DFT results

[TM] Sr4Br3Cl5 (Pm), +3.6% shear strain between [100] and [010]: calculated band-gap energy = 4.96 eV
[r2SCAN-L] VPt (P4/mmm), -2% uniaxial strain along [001]: V/N = 14.1 Å³ per atom [observed: unstrained VPt (P4/mmm): volume 14.08 Å³/atom (diffraction)]